Calculated properties

r²SCAN gives ZrLu2O5 (I-4m2) a volume of 13 Å³ per atom.
r²SCAN predicts that antifluorite K2O (Fm-3m) has a volume of 21 Å³ per atom. When it is measured, the volume is 22.22 Å³/atom (diffraction).
r²SCAN predicts that Na2LaI5 (C2/m) has a volume of 43 Å³ per atom.
DFT-LDA predicts that TaSeS (R3m) has a volume of 19 Å³ per atom.
r²SCAN gives WTi2Ge2 (P4/mbm) a volume of 15 Å³ per atom.
GGA-PBEsol predicts that Ta4KO9F3 (P213) has a volume of 17 Å³ per atom.
r²SCAN gives NaN3 (R-3m) a volume of 14 Å³ per atom.
r²SCAN gives Cu18Li4Na3 (P4/mmm) a volume of 15 Å³ per atom.
r²SCAN gives Ir2RbP2 (I4/mmm) a volume of 21 Å³ per atom.
r²SCAN gives Hg2K (Imma) a volume of 32 Å³ per atom. Experimentally, it has a volume of 30.55 Å³/atom (diffraction).
r²SCAN predicts that Ag2BaS2 (P-3m1) has a volume of 24 Å³ per atom. As measured, it has a volume of 23.97 Å³/atom (diffraction).
r²SCAN gives V2CP MAX phase (P63/mmc) a volume of 11 Å³ per atom.
HSE predicts that CdGaPS (Pmn21) has a volume of 23 Å³ per atom.
r2SCAN+rVV10 gives KZn2Sb2 (I4/mmm) a volume of 27 Å³ per atom.
r²SCAN predicts that VTiC2 (R-3m) has a volume of 9 Å³ per atom.
r²SCAN predicts that ScTaO4 (I41md) has a volume of 12 Å³ per atom.
r²SCAN predicts that Cu2O2S (I-4) has a volume of 14 Å³ per atom.
GGA-PBEsol gives Sr2HfC4N8 (Pmna) a volume of 16 Å³ per atom.
r²SCAN predicts that ZnLiP (P4/nmm) has a volume of 16 Å³ per atom. When ZnLiP (F-43m) is measured, the volume is 16.08 Å³/atom (diffraction).
r²SCAN gives PtMg (P4/mmm) a volume of 15 Å³ per atom.
r2SCAN+rVV10 predicts that CdGe5Te6 (R3m) (no spin) has a volume of 28 Å³ per atom.
r²SCAN predicts that Pb3PtPd2Lu3 (P-62m) has a volume of 22 Å³ per atom.
r²SCAN predicts that RhLaP (P63/mmc) has a volume of 21 Å³ per atom.
GGA-PBEsol gives Cu2AgS2 (P-421m) a volume of 16 Å³ per atom.
r2SCAN+rVV10 predicts that TlSbP2Se6 (P21) has a volume of 27 Å³ per atom.
r²SCAN predicts that RhNbScH2 (P4/nmm) has a volume of 11 Å³ per atom.
r²SCAN gives YbNiPH (P4/nmm) a volume of 13 Å³ per atom.
r2SCAN+rVV10 gives WSeBr4 (I4) a volume of 31 Å³ per atom.
r²SCAN gives Ge3TeS2 (Pnma) a volume of 25 Å³ per atom.
r2SCAN+rVV10 predicts that MgHg (Pm-3m) has a volume of 20 Å³ per atom. In the lab, it shows a volume of 20.35 Å³/atom (diffraction).
HSE predicts that WMgPb2O6 (R3) has a volume of 13 Å³ per atom. Experiment gives WMgPb2O6 (Pnma) a volume of 12.90 Å³/atom (diffraction).
r2SCAN+rVV10 gives CsCuCdS2 (P3m1) a volume of 24 Å³ per atom.